Calculated properties

Task: estimate the GGA-PBEsol result for layered lithium niobite.
Answer: calculated bandgap 1.7 eV

Task: estimate the MACE-MPA-0 (machine-learned potential) result for tetragonal rutile tin(IV) oxide ((001)-plane biaxial strain: +1%).
Answer: energy difference ΔE with respect to the unstrained lattice 2.015 meV per atom and mean in-plane normal stress in the tension-positive convention 2.545 GPa

Task: estimate the GGA-PBEsol result for Zr2CN in P4/mmm (+0.75% uniaxial strain along [100]).
Answer: lowest q = 0 optical phonon frequency ν_opt (minus sign if imaginary) 214.2 cm^-1

Task: estimate the B3LYP result for TiSi2O6 in C2 (-2% uniaxial strain along [010]).
Answer: calculated lowest direct bandgap 6.432 eV

Task: estimate the GGA-PBEsol result for Si2COS in Cc (-0.8% [010] uniaxial strain).
Answer: directional harmonic mean hole mass ⟨1/mh*⟩⁻¹ 1.405 m₀, energy difference ΔE with respect to the unstrained lattice 0.304 meV per atom and longitudinal stress in uniaxial tension (+) or compression (−) -0.649 GPa

Q: What does GGA-PBE give for Ni2Zn2BiAs in P4mm?
A: The density of states N(E) averaged over approximately EF ± 0.2 eV is 0.469 states/eV per atom.

Q: What does GGA-PBEsol give for intermetallic Ni3Cu3Sn2 in Pm (-1.5% [001] uniaxial strain)?
A: The d_max from Ni to its first coordination shell is 2.838 Å and the strain averaged over the two transverse directions is 0.503 %.

Task: estimate the LAK result for In2ScAlN4 (indium scandium aluminum nitride) in Cm.
Answer: mean atomic volume 14 Å^3/atom

Q: What does PBE0 give for YTaO4 (yttrium orthotantalate) in P-4m2?
A: The calculated bandgap is 4.7 eV.
Measurements on YTaO4 (P2/c) find a band gap of 5.1 eV (powder, absorption edge and luminescence excitation).

Q: What does LDA give for Cd3SeTe2 in Imm2?
A: The electron effective mass m* is 0.05 m₀.

Q: What does PBE0@PBE give for Sn3GeSi2N8 in Pm?
A: The calculated lowest direct bandgap is 3.227 eV.

Q: What does rVV10 give for AlBAs2 in P-3m1?
A: The mean atomic volume is 19 Å^3/atom.

Q: What does GGA-PBE give for Al2B3N4P in Imm2 (+3.38% [001]/[100] shear strain) (remark: doubtful)?
A: The mean clamped-ion dielectric constant is 6.241 and the isotropically averaged refractive index n(λ → ∞) is 2.498.

Q: What does PET-MAD-S 1.6 (machine-learned potential) give for InGaAsSb in Pmm2 (+1.5% biaxial strain in the (001) plane)?
A: The mean atomic volume is 29 Å^3/atom.

Q: What does PW91 give for intermetallic Ag3Cu3Sn2 in Pm (+3% [100] uniaxial strain) (remark: doubtful: the k-mesh, or the interpolation on it, may be too coarse)?
A: The density of states N(E) averaged over approximately EF ± 0.2 eV is 0.277 states/eV per atom.

Task: estimate the PBE+U result for Ca3LaCr2O8 (calcium lanthanum chromium oxide) in Amm2.
Answer: E_f -3.0 eV/atom

Q: What does rigid-ion Morse (force field) give for cubic BaSnO3 in Pm-3m (-1% biaxial strain in the (111) plane)?
A: The energy difference ΔE with respect to the unstrained lattice is 2.845 meV per atom and the mean in-plane normal stress in the tension-positive convention is -3.296 GPa.

Task: estimate the HSE06@PBE result for KCl (muriate of potash).
Answer: calculated lowest direct bandgap 6.548 eV
As measured, KCl (Fm-3m) has a band gap of 8.7 eV (single crystal, direct).

Task: estimate the SevenNet-0 (machine-learned potential) result for intermetallic Pt2Cu3 in I4/mmm (remark: doubtful: it relaxed to a cell whose proportions differ from the given one's by over 8%).
Answer: E_f 0.0 eV/atom

Task: estimate the AM05 result for Ti3Co3GeSi2 in P-62m.
Answer: density of states N(E) averaged over approximately EF ± 0.2 eV 0.749 states/eV per atom

Q: What does HSE06@PBE give for CsRbZrCl6 (cesium rubidium zirconium chloride) in F-43m (-1.6% [110] uniaxial strain)?
A: The calculated bandgap is 5.3 eV.

Task: estimate the PET-OMat-S (machine-learned potential) result for Ta2O5 (tantalum(V) oxide) in Pbam (+1.2% [100]/[010] shear strain).
Answer: energy difference ΔE with respect to the unstrained lattice 0.149 meV per atom and shear stress component 0.231 GPa

Q: What does GGA-PBEsol give for AuAgCd2 in Fm-3m?
A: The mean nearest-neighbour distance is 2.870 Å, the cell length a is 6.629 Å and the average Cd-site bond length (8 nearest neighbors) is 2.870 Å.
In experiments on it, a = 6.646 Å (diffraction).

Task: estimate the GGA-PBEsol result for WMoGeSi3 in Cm.
Answer: E_f -0.4 eV/atom